Simulation summary

Formula  Symmetry  System  experimental value  Functional  Remark  Result
hexagonal ordered W₀.₅Mo₀.₅N  P6̄m2  -  -  GGA-PBEsol  -  volume 9.9 Å³ per atom
Cd2SSe  P-4m2  -  -  GGA-PBE  -  calculated band gap 0.69 eV
CdZnTe2  R3m  -2.25% biaxial strain in the (0001) plane  -  HSE06@PBE  -  calculated smallest direct gap 1.697 eV
triclinic scandium niobium vanadium boride (ScNb₂VB₄)  P1  P1 order with 50% unlike pairs  -  r2SCAN+rVV10  -  volume 11.1 Å³ per atom
monoclinic niobium tungsten carbide (Nb₃W₃C₅)  Cm  +0.8% uniaxial strain along [100]  -  GGA-PBE  -  volume 11.8 Å³ per atom
rhombohedral ordered In₁.₅Al₀.₅O₃  R3  -  -  GGA-PBE  without LO-TO splitting  highest zone-center phonon frequency 607 cm⁻¹
monoclinic copper gallium bromide (CuGaBr₄)  P2/m  -  -  PBE+D3(BJ)  without LO-TO splitting  highest zone-center phonon frequency 200 cm⁻¹
C54 TiGe2  Fddd  -  volume = 15.97 Å³/atom (diffraction)  GGA-PBEsol  -  volume 15.5 Å³ per atom
4H-ZnSe  P63mc  -  -  PET-OMAD-S (machine-learned potential)  -  lowest optical phonon at the zone centre (negative if imaginary) 43.41 cm⁻¹
cubic ordered Al₀.₇₅Ga₀.₂₅P  P4̄3m  -0.75% uniaxial strain along [001]  -  GGA-PBEsol  -  calculated smallest direct gap 1.419 eV
NiPt  P2  -  -  MEAM (force field)  -  volume 13.1 Å³ per atom
NiSiC  F-43m  -  -  TPSS  -  density of states within about 0.2 eV of the Fermi level 0.290 states/eV per atom; mean Fermi velocity 4.962 10⁵ m/s
monoclinic ordered InGa₀.₅Al₀.₅O₃  Cm  -  -  GGA-PBE  -  calculated band gap 1.62 eV
monoclinic ordered Sn₀.₅Ge₀.₅Te  Cm  +0.75% biaxial strain in the (001) plane  -  GGA-PBEsol  -  calculated band gap 0.20 eV
tetragonal calcium nickel gallium silicide (CaNi₂GaSi)  I4mm  -  -  GGA-PBE  -  volume 16.4 Å³ per atom
NaLiO2  P3m1  -  -  HSEsol  -  calculated band gap 3.95 eV
orthorhombic calcium magnesium hafnium germanide (CaMgHfGe₂)  Cmmm  -2% biaxial strain in the (001) plane  -  GGA-PBE  -  volume 20.5 Å³ per atom
trigonal hafnium tin sulfide (Hf₃SnS₈)  P3̄m1  -  -  r2SCAN+rVV10  -  volume 22.6 Å³ per atom
ScAlO3  R3c  -2.4% uniaxial strain along [0001]  -  MS2  -  calculated smallest direct gap 5.306 eV
orthorhombic manganese cobalt boride (MnCoB₂)  Pmn2₁  +1.6% uniaxial strain along [100], other dimensions held  unstrained Co0.5Mn0.5B (alloy, Pnma): saturation moment per atom = 0.4245 μB (VSM)  GGA-PBE  -  net magnetic moment 0.49 μB per atom
CdSn3O4  Pm-3m  -  -  GGA-PBE  -  density of states within about 0.2 eV of the Fermi level 0.121 states/eV per atom
cubic intermetallic HgZn₂In  F4̄3m  -  -  GGA-PBE  -  formation energy 0.17 eV per atom
wurtzite boron nitride  -  -  BN (phase not stated): electronic permittivity = 4.5 (optical dielectric constant)  GGA-PBEsol  -  lowest optical phonon at the zone centre (negative if imaginary) 468.5 cm⁻¹; mean electronic relative permittivity 4.635
tetragonal PbTiO₂S  P4/mmm  -  -  r²SCAN  -  formation energy -1.95 eV per atom